First-principles data

Task: estimate the HSE12+SOC result for Mo2CSi (Pmm2).
Answer: volume per atom 12.5 Å^3/atom

Task: estimate the DFT (PBEsol) result for MgPd₂SrZn₂ (P-3m1, No. 164).
Answer: volume per atom 19.6 Å^3/atom

Q: What does HSE06 hybrid DFT give for ordered Zr₁.₅Hf₀.₅Cu (P4/mmm, No. 123)?
A: The volume per atom is 19.3 Å^3/atom.

Task: estimate the MEAM (force field) result for D022 Ni₃V (+1.5% biaxial strain in the (001) plane).
Answer: volume per atom 12.2 Å^3/atom
Experiment gives unstrained Ni3V (I4/mmm) a volume of 11.14 Å³/atom (diffraction).

Task: estimate the BLYP result for ordered Mg₀.₅Hg₀.₅F₂ (P4/mmm, No. 123).
Answer: volume per atom 12.8 Å^3/atom

Task: estimate the HSE12s result for CuIn3As2S2 (P-4m2).
Answer: volume per atom 24.9 Å^3/atom

Task: estimate the HSE06 hybrid DFT result for AsBi₂Sc₄Te (Cmmm, No. 65).
Answer: volume per atom 24.8 Å^3/atom

Task: estimate the DFT (PBEsol) result for CSiZr₂ (Pmn2₁, No. 31).
Answer: volume per atom 15.1 Å^3/atom

Task: estimate the HSE06 hybrid DFT result for As₂Ga₂In₅P₅ (R3m, No. 160) (+0.75% biaxial strain in the (0001) plane).
Answer: volume per atom 25.2 Å^3/atom

Q: What does HSE06 hybrid DFT give for AgAl5 (C2/m)?
A: The volume per atom is 16.6 Å^3/atom.

Task: estimate the DFT (PBEsol) result for Ca₂Cl₃I₃In₂ (Cm, No. 8).
Answer: volume per atom 32.6 Å^3/atom

Q: What does DFT-LDA give for HfPTi (P-62m, No. 189)?
A: The volume per atom is 15.3 Å^3/atom.

Task: estimate the r2SCAN+SOC result for CoGeTa (P4/nmm, No. 129).
Answer: volume per atom 14.0 Å^3/atom

Q: What does r2SCAN meta-GGA give for BaTiAs2 (P63/mmc)?
A: The volume per atom is 24.6 Å^3/atom.

Task: estimate the DFT (PBEsol) result for KLa₂O₂S₄Ta (P-1, No. 2).
Answer: volume per atom 22.3 Å^3/atom

Task: estimate the DFT (PBEsol) result for Ag₂S₃Sc₂Se (C2, No. 5) (-1% biaxial strain in the (001) plane).
Answer: volume per atom 23.9 Å^3/atom